1. SnSb2S2Te2, sheet: DFT (PBEsol) (remark: without LO-TO splitting) highest-frequency Γ mode without LO–TO splitting 237 cm⁻¹
2. Ti2SnSrO6 [#99]: MACE-MPA-0 (machine-learned potential) (remark: doubtful: it relaxed to a cell whose proportions differ from the given one's by over 8%; without LO-TO splitting) highest-frequency Γ mode without LO–TO splitting 851 cm⁻¹
3. MnFe2 [#164]: PET-OMat-S (machine-learned potential) (remark: not the ground state; without LO-TO splitting) highest-frequency Γ mode without LO–TO splitting 238 cm⁻¹
4. LiSbSe2 [#8]: DFT (PBE) (remark: without LO-TO splitting) highest-frequency Γ mode without LO–TO splitting 219 cm⁻¹
5. HfZr2TiSe8 [P-42m]: DFT (PBE) (remark: without LO-TO splitting) highest-frequency Γ mode without LO–TO splitting 249 cm⁻¹
6. wurtzite InN [P63mc], -2.25% biaxial strain in the (11-20) plane, other dimensions held: DFT (PBEsol) (remark: without LO-TO splitting) highest-frequency Γ mode without LO–TO splitting 593 cm⁻¹; vs experiment: InN (F-43m): highest zone-centre phonon 457 cm⁻¹ (film, Raman scattering)
7. ordered Hg0.5Zn0.5Se [#156], +2% uniaxial deformation along [0001]: SevenNet-l3i5 (machine-learned potential) (remark: without LO-TO splitting) highest-frequency Γ mode without LO–TO splitting 179 cm⁻¹
8. ordered Cd0.5Hg0.5Te [#115]: DFT (PBEsol) (remark: without LO-TO splitting) highest-frequency Γ mode without LO–TO splitting 147 cm⁻¹
9. MnCuBaYO5 [#99]: PET-OMat-S (machine-learned potential) (remark: without LO-TO splitting) highest-frequency Γ mode without LO–TO splitting 541 cm⁻¹
10. Zn4CdMgO6 [#10]: DFT (PBEsol) (remark: without LO-TO splitting) highest-frequency Γ mode without LO–TO splitting 534 cm⁻¹
11. hexagonal close-packed nickel, (11-20) in-plane biaxial strain of -2.4%: ADP (force field) (remark: without LO-TO splitting) highest-frequency Γ mode without LO–TO splitting 342 cm⁻¹
12. MgHgS2 [P-4m2]: DFT (PBEsol) (remark: without LO-TO splitting) highest-frequency Γ mode without LO–TO splitting 347 cm⁻¹
13. Mg6S2Se3Te [#156]: MACE-MPA-0 (machine-learned potential) (remark: without LO-TO splitting) highest-frequency Γ mode without LO–TO splitting 359 cm⁻¹
14. ordered In0.5Ga0.25Al0.25Sb [#8]: PET-OMat-S (machine-learned potential) (remark: without LO-TO splitting) highest-frequency Γ mode without LO–TO splitting 283 cm⁻¹
15. GaAl2AsSb2 [P3m1]: PET-OMAD-S (machine-learned potential) (remark: without LO-TO splitting) highest-frequency Γ mode without LO–TO splitting 327 cm⁻¹
16. NiV2 [#225], under an applied pressure of 12 GPa: MEAM (force field) (remark: without LO-TO splitting) highest-frequency Γ mode without LO–TO splitting 336 cm⁻¹